Calculated properties

Compound	Symmetry	System	Functional	Remark	Result	experimental value
InAl2Sb3	P3m1	uniaxially strained by +0.5% along [1-100]	GGA-PBE	without LO-TO splitting	ω_max(Γ) 308 cm^-1	-
Sr2Mg3As2O2	I4/mmm	-	MACE-MPA-0 (machine-learned potential)	-	bulk elastic modulus 68 GPa	-
Au4PbBi	F-43m	-1.6% equibiaxial strain in (001)	MACE-MPA-0 (machine-learned potential)	-	volume per atom 22 Å3/atom	-
AuMnP	P-62m	-	MACE-MPA-0 (machine-learned potential)	-	lowest optical phonon frequency at Γ (imaginary shown as negative) -55.83 cm^-1	-
ordered Ga0.5Al0.5As0.5Sb0.5	R3m	+2% equibiaxial strain in (10-10)	r2SCAN+D3(BJ)	-	volume per atom 26 Å3/atom	-
Ta2InSnS4	P-6m2	uniaxially strained by -1.5% along [0001]	DFT-LDA	-	density of states N(E) averaged over approximately EF ± 0.4 eV 0.328 states/eV per atom	-
boron arsenide (BAs)	P63/mmc	-3% equibiaxial strain in (0001)	rev-vdW-DF2	-	energy relative to the unstrained structure 49.27 meV atom⁻¹; avg. in-plane stress (+ = tension) -15.55 GPa	-
PtCd2	Fm-3m	-	GGA-PBEsol	-	density of states N(E) averaged over approximately EF ± 0.2 eV 0.313 states/eV per atom; mean carrier speed at the Fermi energy 10.49 10⁵ m/s; G_VRH 15.12 GPa; Hill-averaged Young's modulus 43.17 GPa; C11 118.9 GPa; C12 88.87 GPa	-
WGa2B2	Imm2	-2.4% equibiaxial strain in (100)	GGA-PBE	-	avg. in-plane stress (+ = tension) -8.906 GPa	-
ordered Ga0.75Al0.25N	Pm	-	GW (G₀W₀@PBE)	-	theoretical direct band gap 3.672 eV	Ga0.75Al0.25N (alloy, P63mc): band gap 3.95 eV (film, 106 nm, 300 K, spectroscopic ellipsometry)
Sr2NbWO6	P4/m	at a pressure of 12 GPa	r²SCAN	-	volume per atom 12 Å3/atom	-
BaPO3	P21/c	-	GGA-PBE	-	harmonic average of the effective mass of holes over crystal directions 3.041 m0	-
HfTiO4	Pc	+1% uniaxial strain along [100], other dimensions held	GGA-PBE	-	average nearest-neighbor distance ⟨dNN⟩ 1.930 angstrom; shortest O–X distance (X in the first shell) 1.847 angstrom; first-shell O bond distance (max.) 2.188 angstrom	-
NdCoNi2B4	Pm	-	GGA-PBE	-	density 7.145 g/cm³; average nearest-neighbor distance ⟨dNN⟩ 1.995 angstrom; unit cell dimension a 4.127 angstrom; unit-cell parameter b 3.089 angstrom; length of lattice vector c 6.634 angstrom; conventional-cell β 91.29 deg	-
TaWS4	P-6m2	-	rev-vdW-DF2	-	volume per atom 19 Å3/atom	-
manganese(II) sulfide (MnS)	Cmc21	-	r²SCAN	-	theoretical electronic band gap 2.4 eV	-